Simulation summary

CaHfN2 (space group I41/amd)
functional: DFT-HSE06
E_onset (α = 10 μm⁻¹): 2.632 eV
spectral reflectance at 589 nm: 24.99 %
refractive index n (λ = 589 nm): 2.961
imaginary part of the refractive index at 589 nm: 0.315
refractive index n (λ = 193 nm): 2.598
imaginary part of the refractive index at 193 nm: 1.277

InAlWSe6 (space group #163)
functional: DFT-r2SCAN
mean density of states in a window of roughly ±0.4 eV centred on EF: 0.403 states/eV per atom

Ti5In4Ga (space group P4/mmm)
functional: PET-OMat-S (machine-learned potential)
modulus of rigidity (Hill average): 52.24 GPa
Hill Young's modulus EH: 132.5 GPa
c11: 162.3 GPa
c12: 53.67 GPa
c13: 70.93 GPa
c33: 140.5 GPa

Pb4H8N2S2 (space group #15)
functional: rVV10
directional harmonic mean hole mass ⟨1/mh*⟩⁻¹: 0.631 m_e
modulus of rigidity (Hill average): 4.62 GPa
Hill Young's modulus EH: 12.46 GPa
isotropic Poisson ratio (VRH): 0.349

MnNi2 (space group #11), uniaxially strained by -1.5% along [100]
functional: SevenNet-0 (machine-learned potential)
volume: 11.3 Å3/atom

HfFeSb (space group P63mc)
functional: TM
mean density of states in a window of roughly ±0.2 eV centred on EF: 0.745 states/eV per atom
DOS spin polarization near EF: -75.75 %
largest on-site spin moment: 1.084 μB

HfVRuNi (space group #99)
functional: SevenNet-l3i5 (machine-learned potential)
lowest optical phonon frequency at Γ (imaginary shown as negative): 77.81 1/cm

Hg4Cu3 (space group #139)
functional: DFT-PBEsol
volume: 16.8 Å3/atom

Tl2MnF6 (space group P-3m1)
functional: DFT-r2SCAN
remark: without LO-TO splitting
highest-frequency Γ mode without LO–TO splitting: 593 1/cm

Lu2ZnNi2 (space group #71), uniaxially strained by -3% along [100]
functional: PET-OMat-S (machine-learned potential)
strain energy: 4.024 meV/atom
stress along the uniaxial loading direction (positive for tension): -2.205 GPa

Fe6InGe (space group #123), lattice fixed to that of Fe6AlGe
functional: r²SCAN+rVV10
mean density of states in a window of roughly ±0.2 eV centred on EF: 0.422 states/eV per atom
DOS spin polarization near EF: 5.11 %
largest on-site spin moment: 2.632 μB

HfNi4Au (space group #216)
functional: DFT-PBEsol
remark: without LO-TO splitting
highest-frequency Γ mode without LO–TO splitting: 384 1/cm

VCoGe (space group #215)
functional: DFT (LDA)
remark: doubtful: it includes the strain energy of another functional's geometry
formation energy: -0.17 eV/atom

KCeRu2O6 (space group #123)
functional: DFT-PBEsol
volume: 11.8 Å3/atom

MgHg2Se3 (space group #164)
functional: DFT-r2SCAN
formation energy: -0.50 eV/atom

CaIn2Sb (space group #123)
functional: HLE17
remark: doubtful
mean carrier speed at the Fermi energy: 7.276 10⁵ m/s

K2MgCl2I2 (space group #139), P = 1 GPa
functional: optB88-vdW
volume: 30.1 Å3/atom

Nb3Ge2 (space group #127)
functional: PET-OMat-S (machine-learned potential)
formation energy: -0.43 eV/atom

Cu2MnSiSSe3 (space group #8), lattice fixed to that of Cu2CdSiSSe3
functional: TASK
largest on-site spin moment: 4.530 μB

PbZrN2 (space group #166)
functional: r²SCAN+SOC
volume: 14.8 Å3/atom

RbKCu2H4 (space group #216)
functional: HSE06+BSE
refractive index n at 589 nm with electron-hole interaction: 2.459

Sc3Au2Al2Zn2 (space group Cm)
functional: r²SCAN+SOC
mean density of states in a window of roughly ±0.2 eV centred on EF: 0.447 states/eV per atom

TaZr2Se4Te2 (space group #156)
functional: rev-vdW-DF2
mean density of states in a window of roughly ±0.2 eV centred on EF: 0.593 states/eV per atom

Mn2Fe2Co3 (space group #160)
functional: SevenNet-0 (machine-learned potential)
lowest optical phonon frequency at Γ (imaginary shown as negative): 43.83 1/cm

Zn2SnSe4 (space group #82)
functional: OFR2
directional harmonic mean hole mass ⟨1/mh*⟩⁻¹: 0.291 m_e

Ba2SnGeO6 (space group #123), (001) biaxial strain, ε = +1.2%
functional: DFT-PBEsol
ε⊥ (normal to the (001) plane): -0.747 %

Zr2V2C3 (space group #160)
functional: SCAN+rVV10
remark: doubtful: it includes the strain energy of another functional's geometry
formation energy: -0.61 eV/atom

TaRu (space group P4/nmm)
functional: DFT-r2SCAN
formation energy: -0.21 eV/atom

NbZn2 (space group #139)
functional: DFT-r2SCAN
volume: 15.2 Å3/atom
experimental value: NbZn2 (P63/mmc): volume = 15.02 Å³/atom (diffraction)

Hf2GaAl3 (space group #166)
functional: PET-MAD-S 1.6 (machine-learned potential)
formation energy: -0.49 eV/atom

Cs3NaS4 (space group Immm)
functional: DFT-r2SCAN
directional harmonic mean hole mass ⟨1/mh*⟩⁻¹: 1.288 m_e

Cs5AuCl4 (space group C2/m)
functional: DFT-r2SCAN
volume: 43.9 Å3/atom